First-principles data

Zr₄InAl [P-6m2] was studied in DFT (PBEsol), where its density of states within about 0.2 eV of the Fermi level equals 1.005 states/eV per atom, its shear modulus (Hill average) equals 52.80 GPa, its Young's modulus (Hill average) equals 136.4 GPa, its elastic constant C11 equals 183.6 GPa, its elastic constant C12 equals 97.85 GPa and its elastic constant C13 equals 53.86 GPa.
Within optB88-vdW, Ti₅W [P-1] is found to have a density of states within about 0.2 eV of the Fermi level of 1.367 states/eV per atom.
Ru₄RhAl [P-6m2] was studied in r2SCAN meta-GGA, where its density of states within about 0.2 eV of the Fermi level equals 0.969 states/eV per atom, its Drude plasma energy (mean over directions) equals 5.693 eV, its Drude plasma energy (in the basal plane) equals 6.635 eV, its Drude plasma energy (along c) equals 3.031 eV, its resistivity times mean free path, ρλ (mean over directions) equals 6.847 10⁻¹⁶ Ω m² and its resistivity times mean free path, ρλ (in the basal plane) equals 5.195 10⁻¹⁶ Ω m².
Within LDA (VWN), TiNbGeC [P-6m2] is found to have a density of states within about 0.2 eV of the Fermi level of 0.603 states/eV per atom.
TaV₂Mo₅ [I4/mmm] (in the unit cell of TaNb₂Mo₅) was studied in LDA (VWN), where its density of states within about 0.2 eV of the Fermi level equals 0.603 states/eV per atom.
Within BLYP, L12 Fe₃Ge ((001) in-plane biaxial strain of +1.6%) is found to have a density of states within about 0.2 eV of the Fermi level of 0.868 states/eV per atom, a mean Fermi velocity of 2.472 10⁵ m/s, a spin polarisation near the Fermi level of -38.66 %, a largest spin moment on one atom of 2.288 μB, an energy relative to the unstrained cell of 2.465 meV/atom and a mean in-plane stress, positive in tension of 1.741 GPa. In the lab, unstrained Fe3Ge (Pm-3m) shows an ordered moment of 2.2 μB (for Fe, magnetization and Mossbauer spectroscopy).
Within r2SCAN meta-GGA, CaAu2Sn2 [P21/m] (remark: doubtful) is found to have a density of states within about 0.2 eV of the Fermi level of 0.290 states/eV per atom.
Within DFT (PBEsol), La₂AsS [P4/mmm] is found to have a density of states within about 0.2 eV of the Fermi level of 0.383 states/eV per atom, a mean Fermi velocity of 6.558 10⁵ m/s, a shear modulus (Hill average) of 44.96 GPa, a Young's modulus (Hill average) of 113.6 GPa, an elastic constant C11 of 136.4 GPa and an elastic constant C12 of 80.60 GPa.
Within MS-PBEl, Y₂CuAu [Fm-3m] (in the unit cell of Y₂CuGa) is found to have a density of states within about 0.2 eV of the Fermi level of 0.546 states/eV per atom and a mean Fermi velocity of 4.786 10⁵ m/s.
Within HSE06 hybrid DFT, TiAg [Pmma] is found to have a density of states within about 0.2 eV of the Fermi level of 0.583 states/eV per atom, a spin polarisation near the Fermi level of -8.99 % and a largest spin moment on one atom of 1.278 μB.
Within BEEF-vdW, LaPt₂Si₂ [I4/mmm] is found to have a density of states within about 0.2 eV of the Fermi level of 0.595 states/eV per atom.
Mn₂N [P6₃/mmc] ((0001) in-plane biaxial strain of +3.6%) was studied in HSE12s, where its density of states within about 0.2 eV of the Fermi level equals 0.288 states/eV per atom, its energy relative to the unstrained cell equals 33.62 meV/atom and its mean in-plane stress, positive in tension equals 15.47 GPa.
Within revTPSS, Nb₂WMo₃ [Cmm2] is found to have a density of states within about 0.2 eV of the Fermi level of 0.575 states/eV per atom.
Within DFT-LDA, Sn2Si7C [R3m] is found to have a density of states within about 0.2 eV of the Fermi level of 0.116 states/eV per atom.
Within DFT (PBEsol), SrAgO₂ [Cmmm] is found to have a density of states within about 0.2 eV of the Fermi level of 0.177 states/eV per atom, a shear modulus (Hill average) of 38.55 GPa, a Young's modulus (Hill average) of 101.8 GPa, a Poisson's ratio (Hill average) of 0.321, a longitudinal speed of sound in a polycrystal of 4.819 km/s and a transverse speed of sound in a polycrystal of 2.474 km/s.
MgYInCu [F-43m] (in the unit cell of MgYAgCu) was studied in TM, where its density of states within about 0.2 eV of the Fermi level equals 0.330 states/eV per atom and its mean Fermi velocity equals 7.733 10⁵ m/s.
RuRh₂Al₄ [Cmmm] was studied in DFT-LDA, where its density of states within about 0.2 eV of the Fermi level equals 0.389 states/eV per atom.
Within HSE06 hybrid DFT, Sc₃GeTe₂ [Immm] (in the unit cell of Sc₃SiTe₂) is found to have a density of states within about 0.2 eV of the Fermi level of 0.320 states/eV per atom.
Within WC, Ti₂Os [P-3m1] is found to have a density of states within about 0.2 eV of the Fermi level of 0.921 states/eV per atom, a spin polarisation near the Fermi level of 0.40 % and a largest spin moment on one atom of 0.831 μB.
Within DFT (PBEsol), RhCo₃Zn₄ [P4/mmm] is found to have a density of states within about 0.2 eV of the Fermi level of 1.315 states/eV per atom, a spin polarisation near the Fermi level of -79.40 %, a shear modulus (Hill average) of 68.67 GPa, a Young's modulus (Hill average) of 183.2 GPa, an elastic constant C11 of 322.2 GPa and an elastic constant C12 of 57.94 GPa.
PtAg₃ [Pm-3m] was studied in DFT-LDA, where its density of states within about 0.2 eV of the Fermi level equals 0.343 states/eV per atom and its mean Fermi velocity equals 8.389 10⁵ m/s.
BaCdGaGe₂ [I-4m2] was studied in r2SCAN meta-GGA, where its density of states within about 0.2 eV of the Fermi level equals 0.282 states/eV per atom, its Drude plasma energy (mean over directions) equals 3.884 eV, its Drude plasma energy (in the basal plane) equals 4.492 eV, its Drude plasma energy (along c) equals 2.213 eV, its resistivity times mean free path, ρλ (mean over directions) equals 25.44 10⁻¹⁶ Ω m² and its resistivity times mean free path, ρλ (in the basal plane) equals 19.50 10⁻¹⁶ Ω m².
La₄Pd₂Zn₂BC [I4/mmm] was studied in HSE06 hybrid DFT, where its density of states within about 0.2 eV of the Fermi level equals 0.461 states/eV per atom, its shear modulus (Hill average) equals 30.71 GPa, its Young's modulus (Hill average) equals 80.57 GPa, its elastic constant C11 equals 97.33 GPa, its elastic constant C12 equals 66.61 GPa and its elastic constant C13 equals 34.52 GPa.
VW [P21/m] was studied in r2SCAN meta-GGA, where its density of states within about 0.2 eV of the Fermi level equals 0.891 states/eV per atom, its mean Fermi velocity equals 4.353 10⁵ m/s, its Drude plasma energy (mean over directions) equals 6.851 eV, its resistivity times mean free path, ρλ (mean over directions) equals 6.398 10⁻¹⁶ Ω m² and its energy relative to the Cmmm structure equals -3.08 meV/atom.